Calculated properties

Sr<sub>2</sub>Pb<sub>4</sub>O<sub>4</sub>BrCl<sub>3</sub> (No. 1), (001) biaxial strain, ε = -2% / r2SCAN+rVV10 / volume: 23.6 Å³ per atom
SiI<sub>4</sub> (No. 217) / HSE06+D3 / computed band gap: 3.38 eV
HfTi<sub>3</sub>C<sub>4</sub> (No. 47) / r2SCAN meta-GGA / density: 6.777 g/cm³ / mean distance to the nearest neighbour: 2.156 Å / lattice constant a: 3.182 Å / lattice constant b: 4.837 Å / lattice constant c: 5.891 Å / mean distance from the C site to its 12 nearest neighbours: 2.628 Å
CSe<sub>2</sub> (No. 136), at a pressure of 1.5 GPa / optB88-vdW (remark: doubtful) / hole mass (harmonic mean over directions): 0.646 m_e
Ca<sub>3</sub>BeN<sub>2</sub>O (No. 123) / LAK / volume: 14.6 Å³ per atom
Hg<sub>9</sub>Li (No. 47) / HSE06 hybrid DFT / formation energy: -0.08 eV per atom
21R-SiC (R3m) / HSE06 hybrid DFT / computed band gap: 2.76 eV [experiment: band gap = 2.86 eV (21R, exciton energy gap, at 4.2 or 6 K)]
InTaO4 (Cmcm) / r2SCAN+rVV10 / volume: 14.5 Å³ per atom [experiment: InTaO4 (P2/c): volume = 11.98 Å³/atom (diffraction)]